First-principles data

According to PET-MAD-S 1.6 (machine-learned potential), GaAl5As6 (Cm) has an atomic volume of 22.9 A^3/atom.

At the PET-MAD-S 1.6 (machine-learned potential) level, Ti4Si3Ge (Cmmm) shows an atomic volume of 14.8 A^3/atom.

At the PET-OMAD-S (machine-learned potential) level, Sn2Li7 (Cmmm) shows an atomic volume of 17.2 A^3/atom. As measured, it has a volume of 17.84 Å³/atom (diffraction).

At the PET-OMat-S (machine-learned potential) level, PbSi2Ge3 (P3m1) shows an atomic volume of 25.3 A^3/atom.

According to PBE, 6H-SiC (P63mc) (+1% biaxial strain in the (0001) plane) has an atomic volume of 10.7 A^3/atom. In experiments on unstrained SiC (6-layer polytype, P63mc), the volume is 10.36 Å³/atom (diffraction).

At the PBE+D3 level, cubic CsGeI3 (Pm-3m) shows an atomic volume of 43.5 A^3/atom. When CsGeI3 (R3m) is measured, the volume is 42.79 Å³/atom (293 K, diffraction).

According to PBEsol, InGa2N3 (R3) (-0.8% [0001] uniaxial strain) has an atomic volume of 12.6 A^3/atom.

According to RPBE, BaPbOS (R3m) (-1% uniaxial strain along [0001]) has an atomic volume of 25.9 A^3/atom.

At the PET-OMAD-S (machine-learned potential) level, C15 NbCr2 (Fd-3m) (-1.2% biaxial strain in the (001) plane) shows an atomic volume of 13.5 A^3/atom. Experiment gives unstrained NbCr2 (Fd-3m) a volume of 14.13 Å³/atom (diffraction).

According to PBE, Zn2SeO (P3m1) has an atomic volume of 17.6 A^3/atom.

According to MACE-MPA-0 (machine-learned potential), TiHfSr2O6 (Amm2) has an atomic volume of 13.4 A^3/atom.

According to PBE+D3(BJ), Bi2Sc2Te3 (R-3m) has an atomic volume of 29.3 A^3/atom.